{"formula": "Mg1 Pt1 Ru1 Ta1", "sg": "F4̄3m", "xc": "r2SCAN", "density of states within about 0.2 eV of the Fermi level [states/eV per atom]": 0.744, "mean Fermi velocity [10⁵ m/s]": 3.468}
{"formula": "lead iron tantalate", "sg": "P4/mmm", "case": "(110)-plane biaxial strain: -3.6%, cell clamped out of plane", "lab value": "unstrained Pb2FeTaO6 (alloy, R3m): ordered moment 3.08 μB (for Fe, 10 K, neutron powder diffraction)", "xc": "r2SCAN+SOC", "remark": "not the ground state", "density of states within about 0.2 eV of the Fermi level [states/eV per atom]": 0.107, "largest spin moment on one atom [μB]": 3.992, "largest orbital moment on one atom, in size [μB]": 0.027}
{"formula": "HfZr3Ni2Ge2Si2", "sg": "Cm", "case": "at 10 GPa", "xc": "PBEsol", "density of states within about 0.2 eV of the Fermi level [states/eV per atom]": 0.554}
{"formula": "Cu2 Ga2 Y1", "sg": "P4/nmm", "xc": "r2SCAN", "remark": "doubtful", "density of states within about 0.2 eV of the Fermi level [states/eV per atom]": 0.465}
{"formula": "C1 Co2 Mg1 Rh1", "sg": "P4/mmm", "case": "+0.75% (001) biaxial strain", "xc": "PBEsol", "density of states within about 0.2 eV of the Fermi level [states/eV per atom]": 0.660, "spin polarisation near the Fermi level [%]": -58.46, "largest spin moment on one atom [μB]": 0.520, "magnetocrystalline anisotropy (positive for an easy axis) [meV/atom]": -0.040, "magnetocrystalline anisotropy per volume (positive for an easy axis) [MJ/m³]": -0.562, "orbital moment of the most magnetic element [μB]": 0.004}
{"formula": "ScPt2Hg", "sg": "P4/mmm", "xc": "WC+SOC", "density of states within about 0.2 eV of the Fermi level [states/eV per atom]": 0.526, "mean Fermi velocity [10⁵ m/s]": 4.562}
{"formula": "Cu1 Hf5 Mn4", "sg": "P4/mmm", "case": "+2.4% strain applied along the [110] axis", "xc": "HSEsol", "density of states within about 0.2 eV of the Fermi level [states/eV per atom]": 0.597, "spin polarisation near the Fermi level [%]": -41.99, "largest spin moment on one atom [μB]": 3.355}
{"formula": "Cr2 Nb1 W1", "sg": "Fm3̄m", "xc": "LDA", "density of states within about 0.2 eV of the Fermi level [states/eV per atom]": 0.624, "mean Fermi velocity [10⁵ m/s]": 5.114}
{"formula": "TiZnIn2", "sg": "P4/mmm", "xc": "HSE03", "density of states within about 0.2 eV of the Fermi level [states/eV per atom]": 0.291, "mean Fermi velocity [10⁵ m/s]": 6.704, "shear modulus (Hill average) [GPa]": 52.17, "Young's modulus (Hill average) [GPa]": 131.4, "elastic constant C11 [GPa]": 166.7, "elastic constant C12 [GPa]": 50.21}
{"formula": "tantalum monoxide", "sg": "P4/nmm", "xc": "HSE06", "density of states within about 0.2 eV of the Fermi level [states/eV per atom]": 0.494, "mean Fermi velocity [10⁵ m/s]": 5.293}
{"formula": "Cu1 In2 Ni2", "sg": "P3m1", "xc": "HSE06", "density of states within about 0.2 eV of the Fermi level [states/eV per atom]": 0.417, "shear modulus (Hill average) [GPa]": 34.34, "Young's modulus (Hill average) [GPa]": 93.30, "elastic constant C11 [GPa]": 165.1, "elastic constant C12 [GPa]": 95.79, "elastic constant C13 [GPa]": 67.00}
{"formula": "Fe5Co2Pt2Ni", "sg": "P4mm", "xc": "BEEF-vdW", "density of states within about 0.2 eV of the Fermi level [states/eV per atom]": 0.801, "spin polarisation near the Fermi level [%]": -59.20, "largest spin moment on one atom [μB]": 2.888}